Computed values

trigonal AlAsInP (P3m1, trigonal) (+0.75% isotropic strain within the (0001) plane) was studied in GGA-PBEsol, where its compression modulus equals 66 GPa. rhombohedral C2VZr (R3m, rhombohedral) was studied in MACE-MPA-0 (machine-learned potential), where its compression modulus equals 181 GPa. NiAs-type TiAs (P63/mmc) was studied in PET-OMAD-S (machine-learned potential), where its compression modulus equals 117 GPa. Within GGA-PBEsol, rock-salt LaAs (Fm-3m) is found to have a compression modulus of 71 GPa. In the lab, LaAs (Fm-3m) shows a bulk modulus of 92 GPa. rhombohedral Ga2S3 (R-3c, rhombohedral) was studied in GGA-PBEsol, where its compression modulus equals 95 GPa. In the lab, Ga2S3 (Cc) shows a bulk modulus of 49 GPa (powder, high-pressure X-ray diffraction data of Lai et al.). rhombohedral AlN2Sc (R-3m, rhombohedral) was studied in GGA-PBEsol, where its compression modulus equals 233 GPa. Within PET-OMAD-S (machine-learned potential), trigonal Ag3LiMg2 (P-3m1, trigonal) is found to have a compression modulus of 60 GPa. Within r²SCAN, TiHfCO (P4/mmm) is found to have a compression modulus of 251 GPa. Within GGA-PBEsol, L12 Pt3Y is found to have a compression modulus of 196 GPa. Within PET-OMAD-S (machine-learned potential), LiPt5 (P6/mmm) is found to have a compression modulus of 191 GPa. Within PET-OMAD-S (machine-learned potential), cubic BLaRh3 (Pm-3m, cubic) is found to have a compression modulus of 162 GPa. Within GGA-PBEsol, trigonal AlGa2N3 (P-3m1, trigonal) is found to have a compression modulus of 244 GPa.